Simulation summary

HSE12s gives a neutral Al vacancy in AlGaS<sub>3</sub> [R32] (70-atom supercell) a computed widest band gap in the vicinity of the Fermi level of 1.738 eV, a total spin moment m<sub>s</sub> of the cell of 3 Bohr magnetons and a largest local spin magnetic moment μ<sub>spin</sub> of 0.406 Bohr magnetons.
r²SCAN+rVV10 gives YSc3In2N6 [C2] a computed widest band gap in the vicinity of the Fermi level of 1.876 eV and a computed highest occupied to lowest unoccupied eigenvalue gap of 1.876 eV.
PBE0 gives N<sub>4</sub>Ta<sub>2</sub>Zn [Fd-3m] a computed widest band gap in the vicinity of the Fermi level of 1.776 eV and a computed highest occupied to lowest unoccupied eigenvalue gap of 1.776 eV.
r²SCAN+rVV10 predicts that Cs<sub>8</sub>LiNi<sub>11</sub>S<sub>16</sub> [Amm2] has a computed widest band gap in the vicinity of the Fermi level of 0.721 eV and a computed highest occupied to lowest unoccupied eigenvalue gap of 0.000 eV.
vdW-DF gives an Ir atom occupying a vanadium lattice site in O<sub>4</sub>ScV [C2/c] (1 out of 4) (remark: doubtful) a computed widest band gap in the vicinity of the Fermi level of 0.436 eV. Experiment gives undoped O4ScV (I41/amd) an optical gap of 3.49 eV (77 K, lowest band of the luminescence excitation spectrum).
PBEsol predicts that LiLa2MoO6 [P21/c] has a computed widest band gap in the vicinity of the Fermi level of 2.338 eV and a computed highest occupied to lowest unoccupied eigenvalue gap of 0.000 eV.
HSE06 gives a Pt atom occupying a Mg lattice site in orthorhombic GeMgN<sub>2</sub> (1 out of 8) a computed widest band gap in the vicinity of the Fermi level of 1.763 eV and a computed highest occupied to lowest unoccupied eigenvalue gap of 1.763 eV. As measured, GeMgN2 (Pna21) has a band gap of 4.28 eV (film, optical transmittance).
HSE06 gives a neutral Se vacancy in Cd<sub>6</sub>SSe<sub>2</sub>Te<sub>3</sub> [P-4m2] (24-atom supercell) a computed widest band gap in the vicinity of the Fermi level of 1.415 eV and a computed highest occupied to lowest unoccupied eigenvalue gap of 1.415 eV.